Calculated properties

At the DFT (PBE) level, K2LaScNb4O12 in I4/mmm shows a DOS within ~0.4 eV of EF of 0.415 states/eV per atom.

According to SCAN, Co_Ni (site 2 of 3) in tetragonal PtNi3Si4 in P4mm, tetragonal (16.7% Co) has a DOS within ~0.4 eV of EF of 0.205 states/eV per atom.

According to DFT (LDA), P_S (site 3 of 3) in trigonal TiSnS3Te in P3m1, trigonal (under -0.5% of biaxial strain in the (0001) plane (on the ordered crystal's own axes), 16.7% P) has a DOS within ~0.4 eV of EF of 0.326 states/eV per atom.

According to DFT (r2SCAN), I_Te (site 2 of 3) in trigonal VMoSTe3 in P3m1, trigonal (1 in 12) has a DOS within ~0.4 eV of EF of 0.273 states/eV per atom, a spin polarisation near the Fermi level of 34.02 %, a net spin magnetic moment per cell of 4.844 μB and a max. atomic spin moment ms of 1.475 μB.

At the SCAN level, Sn_W in orthorhombic VWN2 in Pmm2, orthorhombic (12.5% Sn) (remark: doubtful: the average over energy may be far from the value at the Fermi level itself, and can even change the other way) shows a DOS within ~0.4 eV of EF of 0.394 states/eV per atom.

According to DFT (LDA), P substituting for Se (site 4 of 8) in NbW2MoSe8 in P3m1 (1 in 24) (remark: doubtful) has a DOS within ~0.4 eV of EF of 0.298 states/eV per atom.

At the DFT (LDA) level, cubic ZrCo2 in Fd-3m, cubic shows a DOS within ~0.4 eV of EF of 1.225 states/eV per atom.

At the DFT (PBEsol) level, NaBaIn2GaP4 in P-42m (remark: doubtful) shows a DOS within ~0.4 eV of EF of 0.108 states/eV per atom.

According to DFT (r2SCAN), v_Sn[0] in A15 Zr3Sn (32-atom cell) has a DOS within ~0.4 eV of EF of 1.227 states/eV per atom.

At the DFT (PBEsol) level, Cd substituting for In (site 3 of 5) in La3In8Pb in Pmmm (6.25% Cd) (remark: doubtful) shows a DOS within ~0.4 eV of EF of 0.492 states/eV per atom.

At the vdW-DF2 level, v_Te[0] in rhombohedral InAlCTe in R3m, rhombohedral (28-atom cell) shows a DOS within ~0.4 eV of EF of 0.196 states/eV per atom.

Experiment gives VMoO5 (P4/n) an ordered moment of 0.41 μB (for V, 2 K, neutron powder diffraction). At the SCAN level, tetragonal vanadyl molybdate (VMoO5) in P4/n, tetragonal shows a DOS within ~0.4 eV of EF of 0.019 states/eV per atom and a max. atomic spin moment ms of 0.968 μB.

According to SCAN, hexagonal TaPbS2 in P6_3/mmc, hexagonal (remark: doubtful) has a DOS within ~0.4 eV of EF of 0.307 states/eV per atom.

At the vdW-DF-cx level, orthorhombic NbWS3Te in Pmm2, orthorhombic shows a DOS within ~0.4 eV of EF of 0.464 states/eV per atom.

According to DFT (r2SCAN), WIrO6 in P4/mmm has a DOS within ~0.4 eV of EF of 0.386 states/eV per atom.

According to DFT (LDA), Va_S[0] (4-fold site) in tetragonal V4GeS8 in I-4m2, tetragonal (26-atom cell) has a DOS within ~0.4 eV of EF of 0.568 states/eV per atom, a spin polarisation near the Fermi level of 6.77 %, a net spin magnetic moment per cell of 3.513 μB and a max. atomic spin moment ms of 1.068 μB.

At the GFN1-xTB (tight binding) level, monoclinic NbWSe2S2 in Pm, monoclinic shows a DOS within ~0.4 eV of EF of 0.547 states/eV per atom and a ΔE_mix vs. Pm NbWS4 and Pm NbWSe4 of -26.65 meV atom⁻¹.

At the DFT (r2SCAN) level, Zr substituting for Hf (site 1 of 6) in Hf6CN3 in Pm (16.7% Zr) shows a DOS within ~0.4 eV of EF of 0.392 states/eV per atom.

At the DFT (PBE) level, trigonal FePtNi in P3m1, trigonal shows a DOS within ~0.4 eV of EF of 0.912 states/eV per atom, a spin polarisation near the Fermi level of -54.79 % and a max. atomic spin moment ms of 2.868 μB.

At the DFT (r2SCAN) level, P_C (next to 3 Ti and 3 Zr) in trigonal ZrTi2C3 in P-3m1, trigonal (1 in 12) shows a DOS within ~0.4 eV of EF of 0.177 states/eV per atom.

At the DFT (PBEsol) level, N_O in tetragonal silver monoxide (AgO) in P4_2/mmc, tetragonal (6.25% N) shows a DOS within ~0.4 eV of EF of 0.468 states/eV per atom.

According to DFT (PBE), Hf2S in P63/mmc has a DOS within ~0.4 eV of EF of 0.428 states/eV per atom.

At the DFT (PBE) level, Cu substituting for Ni in NiAl in R-3m (under +1.6% of biaxial strain in the (0001) plane ({111} on the underlying cubic axes), 1 in 16) shows a DOS within ~0.4 eV of EF of 0.484 states/eV per atom.

According to AM05, O_i[0] in cubic elemental tantalum (Ta) in Im-3m, cubic (32-atom cell) has a DOS within ~0.4 eV of EF of 1.121 states/eV per atom.